{"formula": "YAuSi", "sg": "P63/mmc", "case": "compare: elements", "measured": "YAuSi (P63mc): volume 20.03 Å³/atom (diffraction)", "xc": "RPBE", "volume calculated with the RPBE functional [A^3/atom]": 21.35, "energy of formation E_f at the RPBE level [eV per atom]": -0.822}
{"formula": "SrBaS2", "sg": "R-3m", "case": "compare: mixture", "xc": "RPBE", "volume calculated with the RPBE functional [A^3/atom]": 31.62, "energy of formation E_f at the RPBE level [eV per atom]": -2.066}